Calculated properties

Within PBE, Ni₃Sn₄ (space group C2/m) (at 1.5 GPa) is found to have an average DOS within approximately ±0.2 eV of the Fermi level of 0.429 states/eV per atom. SnSiO₃ (space group Pm-3m) was studied in r2SCAN, where its bulk modulus B equals 229 GPa. Within PBEsol, Cs3TaO8 (space group I-42m) is found to have a cell volume per atom of 19 Å^3/atom. Within PET-MAD-S 1.6 (machine-learned potential), Ge₂SiC (space group P-4m2) (+2% biaxial strain in the (100) plane) is found to have a cell volume per atom of 17 Å^3/atom. In₃P₂Sb (space group F222) was studied in PET-MAD-S 1.6 (machine-learned potential), where its cell volume per atom equals 29 Å^3/atom. Pd4SiGe (space group P-6m2) was studied in MACE-MPA-0 (machine-learned potential) (remark: without LO-TO splitting), where its ω_max(Γ) equals 265 cm-1. Within PBEsol, Fe₂CoAu (space group P4/mmm) (remark: doubtful: it includes the strain energy of another functional's geometry) is found to have a formation enthalpy of 0.1 eV per atom. Within PBEsol, Ti₃Co₃Ge₂Si (space group P-6) (-2% biaxial strain in the (0001) plane) is found to have an average DOS within approximately ±0.2 eV of the Fermi level of 0.687 states/eV per atom, an E_strained − E_unstrained of 9.519 meV/atom and an avg. in-plane stress (+ = tension) of -6.150 GPa. Ta₃VSe₁₀ (space group Amm2) was studied in PBEsol, where its calculated lowest direct band-gap energy E_dir equals 0.198 eV. Within PBEsol, CdCu3SnSiO8 (space group R3m) (-3% biaxial strain in the (0001) plane) is found to have a cell volume per atom of 11 Å^3/atom. Mn₃Cr₃O₈ (space group R-3m) was studied in PBEsol (remark: not the ground state), where its magnetic moment equals 1.6 Bohr magnetons per atom. Within WC, SnHgS2 (space group P4/mmm) is found to have an average DOS within approximately ±0.2 eV of the Fermi level of 0.238 states/eV per atom. Within PBEsol, Li2ZrTeO6 (space group R3) is found to have a cell volume per atom of 11 Å^3/atom. In the lab, it shows a volume of 10.70 Å³/atom (diffraction). Within rev-vdW-DF2, SnZnS₂ (space group P-6m2) (at 1.5 GPa) is found to have a cell volume per atom of 26 Å^3/atom. Within PBE+D3, InGa₃Se₃S (space group P3m1) (at 3 GPa) is found to have a directionally averaged hole effective mass (harmonic mean) of 0.217 m_0. 2H-WSe₂ (space group P6₃/mmc) was studied in LDA (remark: without LO-TO splitting), where its ω_max(Γ) equals 311 cm-1. In the lab, WSe2 (P63/mmc) shows a highest zone-centre phonon of 310 cm⁻¹ (resonant Raman scattering). CuRuCoNi (space group F-43m) was studied in PBEsol, where its formation enthalpy equals 0.3 eV per atom. PbFCl-type LaOI (space group P4/nmm) was studied in HSEsol, where its calculated lowest direct band-gap energy E_dir equals 4.748 eV. When LaOI (P4/nmm) is measured, the optical gap is 4.82 eV (powder, diffuse reflectance edge). WO₃ (space group P-42₁m) (+0.5% uniaxial strain along [110]) was studied in PBEsol, where its lowest zone-centre optic mode frequency (negative when imaginary) equals 15.97 cm-1. CdMnTe2 (space group R3m) was studied in PBEsol (remark: not the ground state), where its formation enthalpy equals -0.1 eV per atom. Within r2SCAN, Nb₂CrSe₄ (space group C2/m) (+2% uniaxial strain along [100]) (remark: doubtful) is found to have a cell volume per atom of 19 Å^3/atom. When unstrained Nb2CrSe4 (C2/m) is measured, the volume is 19.17 Å³/atom (diffraction). PtPdSe4 (space group P21/c) was studied in rev-vdW-DF2, where its lattice parameter a equals 7.800 angstrom, its length of lattice vector b equals 5.785 angstrom, its unit-cell edge length c equals 5.922 angstrom, its ρ_calc equals 7.674 g/cm3, its mean nearest-neighbor separation equals 2.448 angstrom and its interaxial angle β in the conventional cell equals 91.14 deg. Ga2S2Se (space group Imm2) (+2.4% biaxial strain in the (100) plane) was studied in PBEsol, where its lowest zone-centre optic mode frequency (negative when imaginary) equals 41.62 cm-1. Within LDA, CdSe (space group P3₂21) is found to have a cell volume per atom of 23 Å^3/atom. Experimentally, CdSe (P63mc) has a volume of 28.05 Å³/atom (diffraction).